Computed values

With r²SCAN+rVV10, we obtain for orthorhombic In2SeS [Pmn21, no. 31] a formation energy of -0.7 eV atom⁻¹.

Calculations on rhombohedral BiHg2K12Te5 [R-3m, no. 166] with r²SCAN+rVV10 yield a formation energy of -1.0 eV atom⁻¹.

With r2SCAN, we obtain for VW11Pb [I4/mmm] a formation energy of 0.1 eV atom⁻¹.

Calculations on rhombohedral Al2Ta2ZrC2 [R-3m, no. 166] with r2SCAN yield a formation energy of -0.6 eV atom⁻¹.

With r²SCAN+rVV10, we obtain for rhombohedral SnInSbTe [R3m, no. 160] a formation energy of -0.2 eV atom⁻¹.

With HSE06, we obtain for orthorhombic BeSiAs2 [Pca21, no. 29] a formation energy of -0.3 eV atom⁻¹.

With r²SCAN+rVV10, we obtain for tetragonal potassium tetrasilicate [P-421m, no. 113] a formation energy of -2.8 eV atom⁻¹. As measured, K2Si4O9 (phase not stated) has a formation enthalpy of -2.982 eV/atom (298 K).

Calculations on tetragonal Cs2Br [P42/mnm, no. 136] with r2SCAN yield a formation energy of -1.3 eV atom⁻¹.

Calculations on tetragonal Al2LiSbTe2 [I-4m2, no. 119] with r²SCAN+rVV10 yield a formation energy of -0.6 eV atom⁻¹.

Calculations on monoclinic TcHg6Ag14Si7O28 [C2, no. 5] with r2SCAN yield a formation energy of -1.2 eV atom⁻¹.

Calculations on tetragonal Cu2Ba3Se2F4 [I4/mmm, no. 139] with HSE06 yield a formation energy of -2.7 eV atom⁻¹.

With r2SCAN, we obtain for trigonal Ga4In2PtNi2 [P-3m1, no. 164] a formation energy of -0.4 eV atom⁻¹.

With r²SCAN+rVV10, we obtain for hexagonal Co2Hf [P6/mmm, no. 191] (no spin) a formation energy of 0.0 eV atom⁻¹. As measured, Co2Hf (Fd-3m) has a formation enthalpy of -118.2 kJ/mol (298 K, direct synthesis calorimetry).

Calculations on monoclinic Zn24Se6S17 [Pm, no. 6] with r2SCAN yield a formation energy of -0.9 eV atom⁻¹.

Calculations on tetragonal AlHg2AgTe4 [I-42m, no. 121] with r2SCAN yield a formation energy of -0.3 eV atom⁻¹.

With r²SCAN+rVV10, we obtain for rhombohedral Ga2GeTe4 [R-3m, no. 166] a formation energy of -0.2 eV atom⁻¹.

Calculations on monoclinic Pt9Ba2Si5Sb [C2, no. 5] with PBEsol yield a formation energy of -0.8 eV atom⁻¹.

With r2SCAN, we obtain for Ba2NiPtO6 [P21/m] a formation energy of -1.8 eV atom⁻¹.

With r2SCAN, we obtain for orthorhombic SnZnGeO5 [Pnnm, no. 58] a formation energy of -1.7 eV atom⁻¹.

With r2SCAN, we obtain for ErNi4P2 [P42/mnm] a formation energy of -0.9 eV atom⁻¹.

Calculations on CsPaAs2 [P-3m1] with r2SCAN yield a formation energy of -1.0 eV atom⁻¹.

Calculations on trigonal GaSc2SiSe4 [P-3m1, no. 164] with HSE06 yield a formation energy of -1.3 eV atom⁻¹.

With r²SCAN+rVV10, we obtain for rhombohedral HfCu2Te4 [R-3m, no. 166] a formation energy of -0.4 eV atom⁻¹.

With r²SCAN+rVV10, we obtain for Ga6Se7 [P3m1] a formation energy of -0.6 eV atom⁻¹.